When the (11-20) HfSe surface in P-6m2, #187 (film 5.2 angstroms in thickness) is calculated with DFT (r2SCAN), the work function is 3.57 eV.
When the (10-11) surface of Al in R-3m (5.8 Å film) is calculated with WC, the work function is 4.20 eV. Measurements on Al (phase not stated) find a work function of 4.28 eV (electrode, literature value used for barrier calculation).
When the (0001) surface of C40 TaSi2 in P6422 (11.0 Å film) is calculated with DFT (PBE), the work function is 4.20 eV. Experiment gives TaSi2 (P6222) a work function of 4.71 eV (298 K).
When the (110) surface of fluorite-type CoSi2 in Fm-3m (5.6 Å film) is calculated with DFT (PBE), the work function is 4.71 eV. Experiment gives CoSi2 (Fm-3m) a work function of 4.4 eV (approximate mid-value of reported values).
We ran DFT (PBE) on the (010) surface of Sc3CoC4 in Immm (4.3 Å film) and found that its work function is 4.17 eV.
When the (10-10) surface of alpha-Ta2C in P-3m1 (10.7 Å film) is calculated with DFT (PBEsol), the work function is 3.70 eV.
We ran MS2 on chlorine replacing sulfur (next to 2 Hf and 1 Sn) in a sheet of HfSnS4 (dopant: Cl, 12.5%) (remark: doubtful) and found that its work function is 5.25 eV.
We ran DFT (PBE) on the (001) rock-salt CdS surface in Fm-3m, #225 (film 13.6 angstroms in thickness) (remark: doubtful) and found that its work function is 5.03 eV. In experiments on CdS (P63mc), the work function is 5.01 eV.
When the (111) L12 Ni3Al surface (film 4.1 angstroms in thickness) is calculated with DFT (r2SCAN) (remark: doubtful), the work function is 4.87 eV.
When the (110) surface of PtNiSi2 in P4mm (9.2 Å film) is calculated with DFT (LDA), the work function is 5.08 eV.
When indium replacing tin in a sheet of SnSb2Te4 (1/4 substitution) is calculated with PBE+D3, the work function is 4.39 eV.
When a sheet of HfZrNbS6 in Cm (2 layers) is calculated with DFT (PBE), the work function is 5.43 eV.
When the (100) InAl6 surface in C2/m, #12 (film 4.7 angstroms in thickness) is calculated with PBE+D2, the work function is 4.09 eV.
We ran DFT (PBEsol) on the (110) NiCu surface in Pm-3m, #221 (film 5.9 angstroms in thickness) and found that its work function is 5.15 eV.
When the (111) L12 PdNi3 surface in Pm-3m, #221 (film 8.4 angstroms in thickness) is calculated with DFT (PBE), the work function is 5.00 eV.
When the (11-20) Ag3Ge surface in P-6m2, #187 (film 5.7 angstroms in thickness) is calculated with DFT (LDA), the work function is 4.68 eV.
When a sheet of HfSnSeSTe2 is calculated with DFT (PBE), the work function is 5.53 eV.
We ran DFT (PBEsol) on the (001) surface of ZrTi2N3 in Immm (9.2 Å film) and found that its work function is 3.42 eV.
When a sheet of TiTe2 in R3m (1 layer) is calculated with PBE+SOC (remark: doubtful), the work function is 5.13 eV. Experiment gives TiTe2 (1T-CdI2 type, P-3m1) a work function of 5.5 eV ((001) face, very-low-energy electron diffraction).
We ran DFT (PBEsol) on the (100) NbTi surface in Cmmm, #65 (film 6.4 angstroms in thickness) and found that its work function is 3.56 eV.
We ran DFT (LDA) on the (11-20) PtNiAl3 surface in P3m1, #156 (film 4.1 angstroms in thickness) and found that its work function is 4.95 eV.
We ran DFT (PBEsol) on the (010) surface of PtNiCu2 in C2/m (3.9 Å film) and found that its work function is 4.76 eV.
When the (010) surface of alpha-ZrSi in Pnma (7.6 Å film) is calculated with DFT (r2SCAN), the work function is 3.51 eV.
When the (11-20) ordered Hf0.5Zr0.5N surface in P-6m2, #187 (film 4.7 angstroms in thickness) is calculated with DFT (PBEsol), the work function is 3.75 eV.
When the (101) ThCr2Si2-type BaCo2As2 surface (film 7.6 angstroms in thickness) is calculated with DFT (LDA), the work function is 3.64 eV.
When the (11-20) CeTiS2 surface in R-3m, #166 (film 7.5 angstroms in thickness) is calculated with DFT (PBEsol), the work function is 2.96 eV.
When the (10-10) PdNi2 surface in P-3m1, #164 (film 11.4 angstroms in thickness) is calculated with DFT (r2SCAN), the work function is 4.71 eV.
We ran DFT (PBE) on the (100) surface of Sn6Ge3PbSi2 in C2 (19.9 Å film) and found that its work function is 4.44 eV.
When a sheet of TiSSe in P3m1, #156 (N = 5 layers) is calculated with r2SCAN+D3(BJ) (remark: doubtful), the work function is 5.56 eV.
We ran DFT (PBE) on the (110) surface of ScZrCu2 in P4/mmm (9.0 Å film) and found that its work function is 3.61 eV.
We ran PBE+D3(BJ) on a sheet of NbWSe4 in Cm, #8 (layer count 1) and found that its work function is 5.32 eV.
We ran DFT (PBEsol) on a (110) film of InPbTe2 (about 13 Å thick ({100} on the underlying cubic axes), with Sr for the outermost Pb) and found that its work function is 3.95 eV.